Calculated properties

| Crystal | Symmetry | System | Functional | Result | experiment |
|---|---|---|---|---|---|
| Hf4B2BiS | P-6m2 | spin-orbit: if heavy | the Boltzmann equation for a metal (on r2SCAN's electron-phonon coupling, with PBEsol's spin-orbit correction) | resistivity due to electron-phonon scattering at room temperature 33.12 μΩ-cm; phonon-limited resistivity at room temperature along the most conductive direction (r2SCAN, with any spin-orbit correction) 25.23 μΩ-cm; resistivity anisotropy ρ_max/ρ_min (r2SCAN, with any spin-orbit correction) 3.51; r2SCAN electron mean free path at room temperature, including any spin-orbit correction 7.1 nm; Drude momentum relaxation time of electrons at room temperature in r2SCAN, with any spin-orbit coupling correction included 13.2 fs; r2SCAN resistivity of a square wire of width 8 nm at room temperature, including any spin-orbit correction 39.7 μΩ-cm | - |
| In4P2Te3 | #44 | temperature: 300 | Boltzmann equation in r2SCAN+rVV10 | lattice thermal conductivity (κ_xx + κ_yy + κ_zz)/3 at room temperature (r2SCAN, BTE) 3.59 W/m-K; smallest principal value of the lattice thermal conductivity tensor at room temperature from r²SCAN with van der Waals interactions 2.10 W/m-K; maximum-to-minimum directional phonon thermal conductivity ratio at room temperature from vdW-corrected r²SCAN 2.8; average frequency-normalised phonon broadening at room temperature from r2SCAN including dispersion interactions 0.9 %; relative coherence contribution to the lattice thermal conductivity at room temperature (BTE, r2SCAN) 1.53 % | - |
| SrNiCuP2 | #119 | (1 0 3) surface, treated as non-magnetic | DFT (r2SCAN) | surface formation energy 0.69 J/m^2 | - |
| VO | Cmcm | - | r2SCAN+U | ρ_calc 5.57 g/cm³; energy relative to competing phases 34 meV atom⁻¹ | VO (Fm-3m): density = 5.758 g/cm³ |
| MgSiAs2 | P41212 | - | hybrid DFT (HSE06) | theoretical smallest direct gap 2.10 eV | MgSiAs2 (I-42d): band gap = 1.83 eV |
| KAl2GeAs | #156 | temperature: 300 | r2SCAN+rVV10 | r2SCAN Boltzmann-transport lattice thermal conductivity κ_l along the best-conducting direction at room temperature 8.47 W/m-K; isotopically pure average lattice thermal conductivity at room temperature (r2SCAN, BTE) 6.65 W/m-K; Γ_4ph/Γ_total of heat-carrying phonons at room temperature (r2SCAN, BTE) 10.4 %; mean free path above which phonons carry half of the heat at room temperature (Boltzmann transport, r²SCAN) 27.7 nm; a-axis lattice thermal conductivity at room temperature (r2SCAN, phonon BTE) 8.47 W/m-K; lattice thermal conductivity along the b axis at room temperature (BTE, r2SCAN) 8.47 W/m-K | - |
| KNaIn2O4 | R-3m | - | hybrid DFT (HSE06) | theoretical smallest direct gap 3.69 eV | - |
| KGa4AlSnP6 | #156 | temperature: 300 | Boltzmann equation in PET-MAD, on a structure that the potential relaxed and DFT didn't | directionally averaged lattice contribution to the thermal conductivity at room temperature (MLFF + BTE) 13.48 W/m-K; κ_L along the highest-κ_L direction (BTE, MLIP, 300 K) 18.33 W/m-K; Boltzmann-transport lattice thermal conductivity κ_l along the poorest-conducting direction at room temperature from a machine-learned force field 3.77 W/m-K; ratio of largest to smallest principal lattice thermal conductivity at room temperature from the phonon Boltzmann equation with a machine-learnt potential 4.86; Tr(κ_L)/3 of the isotope-pure crystal at room temperature from the phonon Boltzmann equation with an ML interatomic potential 14.22 W/m-K; mean relative phonon linewidth at room temperature (BTE, machine-learning potential) 0.63 % | - |
| ZnAlON | #33 | - | r2SCANh | theoretical bandgap 3.47 eV | - |
| Ti3ZnO | #63 | - | linear response in r2SCAN | λ 0.42 | - |
| SrCN2 | #58 | - | r2SCANh | static k value 7.2 | - |
| Nb4VC5 | I4/m | - | DFT (r2SCAN) | average volume per atom 10.9 Å^3/atom | - |
| α-MoTe2 | - | - | HSE06, on the structure from r2SCAN+rVV10 | high-frequency dielectric constant (HSE06) 14.88 | electronic permittivity = 8.4 (2H, along c, from reflectance at 1.6 um, at liquid-nitrogen temperature) |
| TiAlB4 | P6/mmm | spin-orbit: if heavy | phonons alone in r2SCAN, at 300 K | resistivity due to electron-phonon scattering at room temperature 11.38 μΩ-cm; r2SCAN electron mean free path at room temperature, including any spin-orbit correction 11.0 nm | - |
| MgAl2SnAs4 | I-4 | - | r2SCAN+rVV10 | ρ_calc 4.15 g/cm³; energy relative to competing phases 11 meV atom⁻¹; cohesive energy E_c 3.62 eV per atom | - |
| SrPt2AuB | P4mm | - | DFT (r2SCAN) | r2SCAN square-wire resistivity ρ (w = 8 nm, T = 300 K) 41.1 μΩ-cm | - |
| Au2S | #129 | - | r2SCAN+rVV10 | ρ_calc 10.49 g/cm³; cohesive energy E_c 3.50 eV per atom; total density of states (TDOS) at E_F 0.006 per eV per atom | Au2S (cubic, Pn-3m): density = 11 g/cm³ (298 K) |
| Sr4Sn3O10 | #139 | - | hybrid DFT (HSE06) | frequency of the highest optical mode at Γ calculated with the HSE06 hybrid functional, neglecting LO–TO splitting 766 cm^-1; band strength A of the most intense infrared absorption with the HSE06 hybrid functional 2923 km/mol per formula unit; HSE06 total integrated infrared absorption intensity per unit volume 52.22 km/mol per Å³; HSE06 intensity of the strongest IR band as a share of the total IR intensity 24 %; strongest IR-active phonon frequency from the HSE06 hybrid functional 251 cm^-1 | - |
| Ca4SbBr5 | #10 | - | AMSET (r2SCAN's bands fitted to HSE06's, with spin-orbit coupling) | hole mobility at p = 10¹⁹ cm⁻³ and 300 K (AMSET) 14 cm² V⁻¹ s⁻¹ | - |
| Al2SiSe | I-42d | temperature: 300 | Boltzmann equation in the hybrid HSE06 | average lattice thermal conductivity at room temperature from the Boltzmann transport equation (HSE06) 17.75 W/m-K; lowest directional lattice thermal conductivity at room temperature from the Boltzmann transport equation with HSE06 17.16 W/m-K; κ_L,max/κ_L,min at room temperature (HSE06, BTE) 1.05; HSE06 mean relative line width of the phonon modes at room temperature from the Peierls-Boltzmann equation 0.80 % | - |
| Li6GeSbSeS | I4mm | - | vdW-DF3-opt2 | ρ_calc 3.28 g/cm³; energy relative to competing phases 110 meV atom⁻¹; total density of states (TDOS) at E_F 0.16 per eV per atom | - |
| Zr3TaN4 | #166 | - | DFT (r2SCAN) | ρ_calc 9.10 g/cm³; energy relative to competing phases 98 meV atom⁻¹; cohesive energy E_c 7.23 eV per atom; total density of states (TDOS) at E_F 0.34 per eV per atom | - |
| NaC5AsO | R3m | - | DD-RSH-CAM with spin-orbit coupling | theoretical bandgap 1.59 eV | - |
| Mg6NiO8 | Fm-3m | temperature: 300 | Boltzmann equation in the hybrid HSE06 | κ_l,avg (HSE06, T = 300 K) 18.5 W/m-K; lowest directional lattice thermal conductivity at room temperature from the Boltzmann transport equation with HSE06 18.55 W/m-K; κ_L,max/κ_L,min at room temperature (HSE06, BTE) 1.00; HSE06 mean relative line width of the phonon modes at room temperature from the Peierls-Boltzmann equation 0.82 %; off-diagonal share of the lattice thermal conductivity at room temperature in an HSE06 BTE calculation 4.07 % | - |